First-principles data

Al₈ScCa₃ (R3m, no. 160)
functional: r2SCAN meta-GGA
remark: metallic, and in good metals electrons carry most of the heat
B/G: 1.33
longitudinal sound velocity: 7.25 km/s
shear wave velocity: 4.44 km/s
average elastic wave velocity v_m: 4.90 km/s
characteristic Debye temperature Θ: 535 K
κ_L,min: 1.2 W/(m·K)

Y₅Te₆ (C2/m, no. 12)
functional: r2SCAN+rVV10
remark: metallic, and in good metals electrons carry most of the heat
B/G: 1.63
longitudinal sound velocity: 4.02 km/s
shear wave velocity: 2.34 km/s
average elastic wave velocity v_m: 2.59 km/s
characteristic Debye temperature Θ: 246 K
κ_L,min: 0.49 W/(m·K)

AgBSe₂ (P2₁, no. 4)
functional: r2SCAN+rVV10
B/G: 1.83
longitudinal sound velocity: 2.93 km/s
shear wave velocity: 1.65 km/s
average elastic wave velocity v_m: 1.83 km/s
characteristic Debye temperature Θ: 197 K
κ_L,min: 0.45 W/(m·K)

Bi2ZnS4 (Fd-3m)
functional: r2SCAN+rVV10
B/G: 2.94
longitudinal sound velocity: 4.16 km/s
shear wave velocity: 2.01 km/s
average elastic wave velocity v_m: 2.26 km/s
characteristic Debye temperature Θ: 231 K
κ_L,min: 0.54 W/(m·K)

Ga₃PdCo₂ (P4/mmm, no. 123)
functional: r2SCAN meta-GGA
remark: metallic, and in good metals electrons carry most of the heat
B/G: 2.55
longitudinal sound velocity: 5.28 km/s
shear wave velocity: 2.68 km/s
average elastic wave velocity v_m: 3.00 km/s
characteristic Debye temperature Θ: 384 K
κ_L,min: 1.1 W/(m·K)

AuNb₅Ta₂ (I4/mmm, no. 139)
functional: r2SCAN meta-GGA
remark: metallic, and in good metals electrons carry most of the heat
B/G: 2.99
longitudinal sound velocity: 4.82 km/s
shear wave velocity: 2.32 km/s
average elastic wave velocity v_m: 2.61 km/s
characteristic Debye temperature Θ: 297 K
κ_L,min: 0.77 W/(m·K)

YbMn4Al8 (I4/mmm)
functional: r2SCAN meta-GGA
remark: metallic, and in good metals electrons carry most of the heat
B/G: 1.10
longitudinal sound velocity: 6.26 km/s
shear wave velocity: 4.01 km/s
average elastic wave velocity v_m: 4.40 km/s
characteristic Debye temperature Θ: 526 K
κ_L,min: 1.3 W/(m·K)

HS₂IO₈ (P2₁/c, no. 14)
functional: r2SCAN+rVV10
B/G: 1.63
longitudinal sound velocity: 3.38 km/s
shear wave velocity: 1.97 km/s
average elastic wave velocity v_m: 2.18 km/s
characteristic Debye temperature Θ: 272 K
κ_L,min: 0.72 W/(m·K)

CuNi₄La₂As₃ (P-4m2, no. 115)
functional: r2SCAN meta-GGA
remark: metallic, and in good metals electrons carry most of the heat
B/G: 2.40
longitudinal sound velocity: 4.96 km/s
shear wave velocity: 2.57 km/s
average elastic wave velocity v_m: 2.88 km/s
characteristic Debye temperature Θ: 336 K
κ_L,min: 0.86 W/(m·K)

Y₄TeSe₂S (P2/m, no. 10)
functional: r2SCAN meta-GGA
remark: metallic, and in good metals electrons carry most of the heat
B/G: 2.15
longitudinal sound velocity: 4.74 km/s
shear wave velocity: 2.54 km/s
average elastic wave velocity v_m: 2.83 km/s
characteristic Debye temperature Θ: 290 K
κ_L,min: 0.64 W/(m·K)

CoGe (Pnma)
functional: r2SCAN meta-GGA
B/G: 1.50
longitudinal sound velocity: 5.80 km/s
shear wave velocity: 3.45 km/s
average elastic wave velocity v_m: 3.82 km/s
characteristic Debye temperature Θ: 482 K
κ_L,min: 1.3 W/(m·K)
measured: CoGe (P213): Debye temperature = 403 K (calorimetric, T^3 term of the low-temperature heat capacity)

PdRh₄Sr₂Sb₃ (P-4m2, no. 115)
functional: r2SCAN meta-GGA
remark: metallic, and in good metals electrons carry most of the heat
B/G: 3.69
longitudinal sound velocity: 4.24 km/s
shear wave velocity: 1.89 km/s
average elastic wave velocity v_m: 2.13 km/s
characteristic Debye temperature Θ: 229 K
κ_L,min: 0.58 W/(m·K)

Ga3AlP4 (P-43m)
functional: r2SCAN meta-GGA
B/G: 1.58
longitudinal sound velocity: 6.66 km/s
shear wave velocity: 3.91 km/s
average elastic wave velocity v_m: 4.33 km/s
characteristic Debye temperature Θ: 472 K
κ_L,min: 1.1 W/(m·K)

Sr₄Te₃Se (P2/c, no. 13)
functional: r2SCAN+rVV10
B/G: 1.56
longitudinal sound velocity: 3.88 km/s
shear wave velocity: 2.28 km/s
average elastic wave velocity v_m: 2.53 km/s
characteristic Debye temperature Θ: 229 K
κ_L,min: 0.44 W/(m·K)

C₁₆H₁₂Cl₂CoN₈ (P-1, no. 2)
functional: r2SCAN+rVV10
B/G: 2.78
longitudinal sound velocity: 4.09 km/s
shear wave velocity: 2.02 km/s
average elastic wave velocity v_m: 2.26 km/s
characteristic Debye temperature Θ: 303 K
κ_L,min: 0.91 W/(m·K)

InIrGd₄ (F-43m, no. 216)
functional: r2SCAN meta-GGA
remark: metallic, and in good metals electrons carry most of the heat
B/G: 2.28
longitudinal sound velocity: 3.29 km/s
shear wave velocity: 1.73 km/s
average elastic wave velocity v_m: 1.94 km/s
characteristic Debye temperature Θ: 192 K
κ_L,min: 0.42 W/(m·K)

Ba₄Se₃S (Cmmm, no. 65)
functional: r2SCAN+rVV10
B/G: 1.73
longitudinal sound velocity: 3.93 km/s
shear wave velocity: 2.24 km/s
average elastic wave velocity v_m: 2.49 km/s
characteristic Debye temperature Θ: 226 K
κ_L,min: 0.44 W/(m·K)

CaAu2Al4Si (P4/nmm)
functional: r2SCAN meta-GGA
remark: metallic, and in good metals electrons carry most of the heat
B/G: 2.03
longitudinal sound velocity: 5.14 km/s
shear wave velocity: 2.80 km/s
average elastic wave velocity v_m: 3.13 km/s
characteristic Debye temperature Θ: 350 K
κ_L,min: 0.85 W/(m·K)

Sr2Cu4GeSb3 (P-4m2)
functional: r2SCAN meta-GGA
remark: metallic, and in good metals electrons carry most of the heat
B/G: 2.54
longitudinal sound velocity: 3.99 km/s
shear wave velocity: 2.02 km/s
average elastic wave velocity v_m: 2.27 km/s
characteristic Debye temperature Θ: 244 K
κ_L,min: 0.58 W/(m·K)

NiCu₂YSr₂O₇ (Ima2, no. 46)
functional: r2SCAN+U
B/G: 2.08
longitudinal sound velocity: 6.15 km/s
shear wave velocity: 3.33 km/s
average elastic wave velocity v_m: 3.71 km/s
characteristic Debye temperature Θ: 473 K
κ_L,min: 1.3 W/(m·K)

AlZnPtCo (F-43m, no. 216)
functional: r2SCAN meta-GGA
remark: metallic, and in good metals electrons carry most of the heat
B/G: 2.39
longitudinal sound velocity: 4.96 km/s
shear wave velocity: 2.57 km/s
average elastic wave velocity v_m: 2.88 km/s
characteristic Debye temperature Θ: 363 K
κ_L,min: 1.0 W/(m·K)

InPt₂Zr₂ (P4/mbm, no. 127)
functional: r2SCAN meta-GGA
remark: metallic, and in good metals electrons carry most of the heat
B/G: 2.60
longitudinal sound velocity: 4.55 km/s
shear wave velocity: 2.29 km/s
average elastic wave velocity v_m: 2.57 km/s
characteristic Debye temperature Θ: 284 K
κ_L,min: 0.70 W/(m·K)

WTaSc₂C₄ (P2/m, no. 10)
functional: r2SCAN meta-GGA
remark: metallic, and in good metals electrons carry most of the heat
B/G: 1.30
longitudinal sound velocity: 7.55 km/s
shear wave velocity: 4.65 km/s
average elastic wave velocity v_m: 5.13 km/s
characteristic Debye temperature Θ: 679 K
κ_L,min: 1.9 W/(m·K)

Y2NiIr3P4 (P-4m2)
functional: r2SCAN meta-GGA
remark: metallic, and in good metals electrons carry most of the heat
B/G: 3.50
longitudinal sound velocity: 5.10 km/s
shear wave velocity: 2.32 km/s
average elastic wave velocity v_m: 2.61 km/s
characteristic Debye temperature Θ: 310 K
κ_L,min: 0.86 W/(m·K)